* Sc$_{2}$Co (I4/mcm): PET-OMat-S (machine-learned potential) mean atomic volume 18.7 Å³/atom; vs observed: volume 19.04 Å³/atom (diffraction)
* ordered Sn$_{0.375}$Si$_{0.625}$ (P$\bar{4}$m2): GFN1-xTB (tight binding) (remark: without LO-TO splitting) highest-frequency Γ mode without LO–TO splitting 434 cm-1
* HfMoN$_{2}$ (P$\bar{6}$m2): r²SCAN (remark: without LO-TO splitting) highest-frequency Γ mode without LO–TO splitting 477 cm-1
* AuAg$_{2}$Sn (P$\bar{6}$m2): r²SCAN mean atomic volume 19.5 Å³/atom
* ordered Ge$_{0.5}$Si$_{0.5}$C (P$\bar{6}$m2), +2.25% shear strain between [11-20] and [0001]: PBE+D3(BJ) Voigt–Reuss–Hill shear modulus 53.53 GPa, VRH-averaged elastic modulus E 133.3 GPa, ΔE vs. the undeformed cell 0.202 meV per atom, tangential stress 0.198 GPa, Poisson's ratio from the Hill-averaged bulk and shear moduli 0.245
* W (Im-3m): DFT-LDA DOS near E$_{F}$ (about ±0.2 eV) 0.469 states/eV per atom, ⟨v$_{F}$⟩ 8.276 10⁵ m/s, unscreened plasma energy averaged over polarisation directions 7.920 eV, mean ρ$_{0}$ × λ over crystal directions 7.660 10⁻¹⁶ Ω m²; vs observed: plasma energy 7 eV (infrared surface-wave interferometry); W (Im-3m): product of resistivity and mean free path 10.1 10⁻¹⁶ Ω m² (film, by Fuchs' model, Fuchs-Sondheimer fit of resistivity against thickness)
* Ta$_{2}$RuCu (I4/mmm): GGA-PBEsol cell parameter a 3.973 angstrom, c-axis lattice parameter 7.579 angstrom, mass per unit volume 14.61 g/cm^3, average nearest-neighbour interatomic distance 2.745 angstrom
* AlBP$_{2}$ (P3m1): GGA-PBEsol cell parameter a 3.486 angstrom, c-axis lattice parameter 5.989 angstrom, mass per unit volume 2.628 g/cm^3, average nearest-neighbour interatomic distance 2.079 angstrom, shortest B nearest-neighbour distance 1.977 angstrom, longest center-to-vertex distance in the B coordination polyhedron 2.103 angstrom
* Na2O (Fm-3m), -1% uniaxial strain along [001]: GGA-PBE effective mass of electrons 0.33 mₑ
* K3Sb (P63/mmc): r²SCAN mean atomic volume 43.0 Å³/atom; vs observed: volume 42.02 Å³/atom (diffraction)
* WZrTi2N2 (Amm2): PET-OMAD-S (machine-learned potential) Voigt–Reuss–Hill shear modulus 125.7 GPa, VRH-averaged elastic modulus E 317.3 GPa, Poisson's ratio from the Hill-averaged bulk and shear moduli 0.262, polycrystalline longitudinal sound velocity 6.730 km/s, transverse sound velocity v$_{t}$ of the polycrystalline aggregate 3.822 km/s, Debye temperature from elastic constants 540.5 K
* IrAl$_{3}$ (P6$_{3}$/mmc), -4.5% biaxial strain in the (0001) plane: r²SCAN DOS near E$_{F}$ (about ±0.2 eV) 0.199 states/eV per atom, ΔE vs. the undeformed cell 98.22 meV per atom, mean biaxial stress (tension positive) -25.20 GPa
* TiHfCAs (P3m1): GGA-PBEsol frequency of the lowest Γ-point optical mode (negative values denote imaginary frequencies) 121.5 cm-1
* zinc-blende cadmium telluride (F$\bar{4}$3m), +1.5% biaxial strain in the (001) plane, other dimensions held: GLLB-SC calculated band gap 1.29 eV; vs observed: unstrained CdTe (F-43m): band gap 1.44 eV
* In$_{3}$PSb$_{2}$ (Imm2): DFT-LDA Debye temperature from elastic constants 226.7 K
* AlCu (P6$_{3}$/mmc): GGA-PBEsol bulk modulus K 123 GPa